Computed values

MoWS4 [P-6m2, #187], +0.5% (0001) biaxial strain / GW (G0W0 from LDA) / calculated energy band gap 1.27 eV [expt.: unstrained MoWS4 (alloy, P63/mmc): band gap = 1.4 eV (photoluminescence at ambient conditions)]
CsLi3S2 [P-3m1], +2% biaxial strain in the (0001) plane, other dimensions held / PW91 / calculated energy band gap 2.67 eV
GeSi2 [Cm], at 6 GPa / GFN1-xTB (tight binding) / calculated energy band gap 0.16 eV
In2O3 [Pbca] / r2SCAN / calculated energy band gap 1.70 eV [expt.: In2O3 (Ia-3): band gap = 2.72 eV (single crystal, indirect, optical absorption)]
linnaeite (tricobalt tetrasulfide), +1.5% strain applied along the [001] axis / PBE / calculated energy band gap 0.00 eV
Al4P3As [P-4m2, #115], +1.5% (001) biaxial strain / HSE06@PBE / calculated energy band gap 2.10 eV
GaIn3Te4 [P3m1, #156], -2% (0001) biaxial strain / PBE+D3 / calculated energy band gap 0.36 eV
Ga3LuO6 [Cm, #8] / r2SCAN / calculated energy band gap 2.91 eV
GeMo3C3Sn [P3m1, #156] / r2SCAN / calculated energy band gap 0.00 eV
Ta2TiHfO8 [C222, #21] / PBEsol / calculated energy band gap 0.00 eV
Ge3Si3N8 [P-6, #174], +1% strain applied along the [0001] axis / AM05 / calculated energy band gap 3.15 eV
KRbCl2 [P4/mmm, #123], -0.8% strain applied along the [001] axis / r2SCAN / calculated energy band gap 5.40 eV
MoWS3Te [P3m1, #156] / HSE06 / calculated energy band gap 0.49 eV
GaInSbAs3 [P3m1, #156], keeping the InGaAlAs3 lattice / r²SCAN+D3(BJ) / calculated energy band gap 0.00 eV
wurtzite CdTe [P63mc] / PW91 / calculated energy band gap 0.60 eV [expt.: CdTe (P63mc): band gap = 1.47 eV (film, UV-Vis absorption)]
Ga2AlSb3 [C2/m] / PBEsol / calculated energy band gap 0.00 eV